Zr2Pt2AlSb (No. 122) | HSE06 | calculated smallest valence-to-conduction band gap at the same k-point 1.476 eV
Ra3Sr3S2O4 (P-1) | LC-ωPBE | calculated smallest valence-to-conduction band gap at the same k-point 8.470 eV
AuLiF6 (No. 148), on the lattice of AuAgF6 | r²SCAN (remark: doubtful: two programs disagree under PBEsol) | calculated smallest valence-to-conduction band gap at the same k-point 2.547 eV
In2O3 (P63/mmc), at 4 GPa | LDA | calculated smallest valence-to-conduction band gap at the same k-point 1.379 eV [lab value: In2O3 (bixbyite, Ia-3) at ambient pressure: band gap = 2.9 eV (direct)]
Li2Ta2SeS3 (No. 156) | HSE06 | calculated smallest valence-to-conduction band gap at the same k-point 1.738 eV
Zr4S5Se3 (No. 8) | HSE06+D3(BJ) | calculated smallest valence-to-conduction band gap at the same k-point 1.067 eV
ferroelectric lithium metaniobate | mBJ | calculated smallest valence-to-conduction band gap at the same k-point 4.306 eV [lab value: smallest direct gap = 4.12 eV (optical absorption)]
CdMgSSe (R3m), +1.5% biaxial strain in the (0001) plane | LDA | calculated smallest valence-to-conduction band gap at the same k-point 1.125 eV
GeSiC2 (No. 115), at 2.5 GPa | GGA-PBEsol | calculated smallest valence-to-conduction band gap at the same k-point 1.755 eV
SnSb2Te4 (No. 166) | rVV10 (remark: doubtful: the gap is so narrow that the bands may be crossed or inverted) | calculated smallest valence-to-conduction band gap at the same k-point 0.111 eV
YGaO3 (No. 54) | WC | calculated smallest valence-to-conduction band gap at the same k-point 3.574 eV
AlBN2 (No. 115), at 5 GPa | LDA | calculated smallest valence-to-conduction band gap at the same k-point 3.009 eV
potassium hexafluoroarsenate(V) (No. 148) | HSE06 (remark: doubtful: the cell may not be fully relaxed) | calculated smallest valence-to-conduction band gap at the same k-point 8.131 eV
Zn4SeSPo2 (I-4) | GGA-PBEsol | calculated smallest valence-to-conduction band gap at the same k-point 0.395 eV
YTeH (No. 187), -3.6% uniaxial strain along [0001] | HSE06 | calculated smallest valence-to-conduction band gap at the same k-point 2.103 eV
LuSBr (Pmmn), on the lattice of TbSBr | HSE06 | calculated smallest valence-to-conduction band gap at the same k-point 4.015 eV